DFT results

formula; symmetry; case; theory; remark; result; observed
Sn2S3Te; No. 156; neutral S-site vacancy (VS) (site 1 of 3), 24-atom simulation cell; PBE+D3(BJ); -; "average outward breathing displacement of the defect's nearest neighbours 0.017 angstrom; largest atomic shift in the host crystal 0.625 angstrom"; -
rhombohedral antimony(III) selenide; No. 166; neutral Se on the Sb site (SeSb), supercell size: 35 atoms, chemical potential limit: Se-rich; PBE+D3(BJ); doubtful; formation energy E_f 1.0 eV; -
InGa2Al3P6; No. 8; -; PET-OMat-S (machine-learned potential); -; "arithmetic mean of the Voigt and Reuss shear moduli 44.01 GPa; isotropic Young's modulus in the Voigt–Reuss–Hill (VRH) scheme 110.5 GPa; frequency of the highest optical mode at Γ in the computed cell 418.7 cm-1; enthalpy of mixing ΔH_mix from the R3m end members GaAlP2 and InAlP2 -1.809 meV per atom; ν (Hill average) 0.256; empirical Vickers hardness estimate 6.646 GPa"; -
Hf3TiS4Se4; No. 156; neutral S on the Se site (SSe) (site 1 of 4), 48-atom simulation cell; PBE+D3(BJ); -; "average outward breathing displacement of the defect's nearest neighbours -0.024 angstrom; largest atomic shift in the host crystal 0.026 angstrom"; -
germanium phosphide (GeP); -; free-standing 2D crystal; HSE06; -; IP 6.1 eV; -
rhombohedral antimony (11-20); No. 166; 6.5 Å thick; PBEsol; -; surface formation energy 0.5 J/m^2; -
LaY5Nb2O14; C2/m; -; PBEsol; -; hole eff. mass (directional harmonic avg.) 1.972 mₑ; -
SnGeSeTe; No. 160; -; PBEsol; -; computed lowest direct bandgap 0.229 eV; -
HfZr3 (0001); No. 194; 5.1 Å thick; revPBE; -; DOS within ~0.2 eV of E_F 1.634 states/eV per atom; -
KNdO2; R-3m; (11-20) surface, 3.6 Å film; PBE; -; surface formation energy 0.7 J/m^2; -
Ta2VW3 (010); No. 65; 6.8 Å thick; PBEsol; -; work function 4.9 eV; -
copper diphosphide (CuP2); No. 14; -; PBE+D3; -; computed lowest direct bandgap 0.860 eV; -
2H-WSSe; No. 186; free-standing 2D crystal, 3-layer slab; r²SCAN+rVV10; -; computed lowest direct bandgap 0.587 eV; WSSe (alloy, P63/mmc): optical gap 1.77 eV (1 layer, micro-photoluminescence peak)
PbHgTe2; No. 160; free-standing 2D crystal, 2-layer slab; HSE06@PBE; -; computed lowest direct bandgap 0.946 eV; -
rock-salt LuS; Fm-3m; (001) surface, 15.9 Å film; r²SCAN+D3(BJ)+SOC; doubtful: it includes the strain energy of another functional's geometry; surface formation energy 0.9 J/m^2; -
Al2InGaTeSe3; No. 8; -; PET-OMAD-S+D3(BJ) (machine-learned potential); -; volume per atom 25 Å^3/atom; -
HfZrSe4 (100); No. 119; 5.3 Å thick; PBE; -; computed energy band gap 0.8 eV; -
iron monoboride (FeB); -; slab model of the (010) surface, thickness of about 7 Å, with substitution of the outermost Fe by Mn; WC; -; "DOS within ~0.2 eV of E_F 0.710 states/eV per atom; spin polarisation near the Fermi level -36.75 %; maximum atom-resolved spin moment 2.677 μB"; -
ZrSn3S8; No. 10; free-standing 2D crystal, layer count 1; r²SCAN+D3(BJ); -; IP 7.0 eV; -
lithium bismuthide (Li3Bi); No. 194; (0001) face, 8.5 Å thick; PBEsol; -; surface formation energy 0.4 J/m^2; -
InGaAlP3; No. 44; -; PBEsol; -; "lattice parameter a 3.947 angstrom; lattice parameter b 3.955 angstrom; c-axis length 16.82 angstrom"; -
3C-SiC; F-43m; -; SevenNet-l3i5 (machine-learned potential); -; enthalpy of formation -0.3 eV atom⁻¹; formation enthalpy -65.3 kJ/mol (cubic, beta, 298.15 K)
B2 ruthenium aluminide (110); No. 221; 4.2 Å thick; PET-OMat-S (machine-learned potential); -; surface formation energy 2.2 J/m^2; -
Co2BrCl5; Amm2; -; LDA; -; hole eff. mass (directional harmonic avg.) 6.019 mₑ; -
Nb5Te4 (001); No. 87; 7.3 Å thick; LDA; -; DOS within ~0.2 eV of E_F 0.630 states/eV per atom; -
TiHf2S6; -; free-standing 2D crystal; PBEsol; -; electron affinity (EA) 5.6 eV; -
In3GaP4; No. 215; neutral In on the Ga site (InGa), 32-site supercell, all Δμ = 0 relative to the elemental phases; PBEsol; -; formation energy E_f 0.3 eV; -
NaAgCo2O4; No. 2; -; PET-OMAD-S (machine-learned potential); -; volume per atom 10 Å^3/atom; -
MnCuCdAl; No. 99; -; PBEsol; -; "lattice parameter a 2.833 angstrom; c-axis length 7.105 angstrom; ρ 7.508 g/cm3; mean nearest-neighbor separation 2.608 angstrom; minimum interatomic distance 2.543 angstrom"; -
LuInScAlO6; No. 146; -; SCAN; doubtful: it includes the strain energy of another functional's geometry; enthalpy of mixing ΔH_mix from the R3 end members Lu2ScAlO6 and In2ScAlO6 -1.100 meV per atom; -
Ge3Si3N8; No. 174; neutral Cu interstitial (Cu_{i}), 28-atom simulation cell; PBE; -; "computed largest eigenvalue gap in the neighborhood of the Fermi level 2.216 eV; computed gap between the highest occupied and lowest unoccupied levels 0.000 eV"; -
2H-molybdenum ditelluride; -; free-standing 2D crystal, 3-layer slab; HSE03; -; computed energy band gap 1.2 eV; MoTe2 (P63/mmc): optical gap 1.1 eV (monolayer, direct)